First-principles data

| Formula | Symmetry | Case | experimental value | Functional | Remark | Result |
|---|---|---|---|---|---|---|
| TiSiGe (110) | F222, #22 | thickness t = 4.2 Å | - | DFT (r2SCAN) | doubtful: it includes the strain energy of another functional's geometry | surface energy 1.72 J/m2 |
| WMoGe2Si2 | Cmmm | - | - | DFT (PBE) | - | bulk modulus 188 GPa |
| H2NiO2 | P-3m1, #164 | +0.75% biaxial strain in the (0001) plane | unstrained H2NiO2 (beta, brucite type, P-3m1): ordered moment = 2 μB (powder, for Ni, neutron diffraction) | rev-vdW-DF2 | - | largest spin moment on one atom 1.588 μB |
| HfGe3Si4O16 | P1 | - | - | DFT (PBEsol) | - | mean electron effective mass 0.65 m_e |
| AuAg3 | P63/mmc, #194 | - | - | DFT (PBEsol) | doubtful | density of states within about 0.4 eV of the Fermi level 0.234 states/eV per atom |
| YVO4 | I41/amd | (100) surface, 10.7 Å film | - | DFT (PBEsol) | - | mean distance to the nearest neighbour 1.794 Å; distance between the film's outermost nuclei 9.603 Å; shortest distance between two atoms 1.661 Å |
| 2H-molybdenum(IV) telluride | - | neutral Mo vacancy (VMo), Mo-rich case, periodic cell with 24 atoms | - | rev-vdW-DF2 | - | formation energy 2.93 eV |
| AgMg3 | - | slab cut parallel to the (0001) plane, approximately 12 Å thick, with Li on the outermost Ag sites | - | DFT (PBEsol) | - | work function 3.82 eV |
| VSiC2 | R3m, #160 | - | - | DFT (PBEsol) | - | lattice constant a 3.090 Å; lattice constant c 15.79 Å |
| Zr4Co4BiSb3 | P-43m | neutral Zr-on-Co antisite, 24-atom cell | - | rSCAN | doubtful | net spin moment of the cell 4.999 μB |
| zirconium chloride | P2/c, #13 | - | volume = 27.82 Å³/atom (diffraction) | PET-OMat-S+D3(BJ) (machine-learned potential) | - | volume 27.7 Å³/atom |
| Cd3S2Se (010) | Imm2, #44 | thickness t = 12.6 Å | - | SCAN | - | electron affinity 4.44 eV |
| ordered W0.25Mo0.75Te2 | P-6m2, #187 | neutral Mo antisite on the Te site (MoTe) (site 4 of 4), 36-atom simulation cell | - | optB86b-vdW | - | computed gap between filled and empty levels 0.000 eV |
| Al2CS (11-20) | R3m, #160 | thickness t = 10.4 Å | - | PBEsol+D3(BJ) | - | ionization energy 4.80 eV |
| 2H-tungsten(IV) sulfide | P63/mmc, #194 | free-standing 2D crystal, 4 monolayers | - | rev-vdW-DF2 | - | cleavage energy 0.39 J/m2 |
| dolomite-type BaB2TiO6 | - | Sb replacing Ti (SbTi), substituted fraction x = 1/4 | - | AM05 | doubtful: the moment doesn't fit the electron count, so bands are partly filled on this k-mesh | computed widest gap near the Fermi level 2.034 eV; computed gap between filled and empty levels 0.000 eV |
| HfWO4 | Cmmm | (100) surface, 6.8 Å film | - | DFT (LDA) | doubtful: it includes the strain energy of another functional's geometry | surface energy 1.13 J/m2 |
| NbMoN2 | P-6m2, #187 | - | - | DFT (PBEsol) | - | lattice constant a 2.892 Å; lattice constant c 5.670 Å |
| Ge3Si2C | P3m1 | (11-20) surface, 7.4 Å film | - | PBE+D3 | doubtful: it includes the strain energy of another functional's geometry | surface energy 0.96 J/m2 |
| Re2CrMoO12 | - | free-standing 2D crystal | - | AM05 | doubtful | work function 6.66 eV |
| rhombohedral Sb | R-3m | (0001) surface, 14.7 Å film | - | DFT (PBEsol) | doubtful: the k-mesh, or the interpolation on it, may be too coarse | density of states within about 0.2 eV of the Fermi level 0.119 states/eV per atom |
| HoScSb2 (11-20) | R-3m, #166 | thickness t = 4.2 Å | - | DFT (PBEsol) | - | mean distance to the nearest neighbour 2.881 Å; distance between the film's outermost nuclei 2.653 Å; shortest distance between two atoms 2.838 Å |
| zincblende gallium monoarsenide (110) | F-43m, #216 | thickness t = 6.1 Å | bulk GaAs (zincblende, F-43m): band gap = 1.42 eV (298 K) | HSE06@PBE | - | computed band gap 0.96 eV |
| fluorite-type AuIn2 | - | neutral H interstitial defect (H_i), 24-atom simulation cell | - | optB88-vdW | - | density of states within about 0.4 eV of the Fermi level 0.301 states/eV per atom |